BiSbSe2Te in R3m; MACE-MPA-0+D3(BJ) (machine-learned potential); mean atomic volume 29.1 Å³ per atom
ordered BiSbSe1.5Te1.5, atomically thin sheet; LDA; ionization potential (IP) 5.57 eV
tetragonal TiNiSi (001) surface in #129, 18.6 Å film; GGA-PBEsol; density of states within about 0.2 eV of the Fermi energy 0.549 states/eV per atom
KAg3Se2 in C2/m; PET-OMAD-S (machine-learned potential); mean atomic volume 23.1 Å³ per atom [experiment: volume = 23.98 Å³/atom (diffraction)]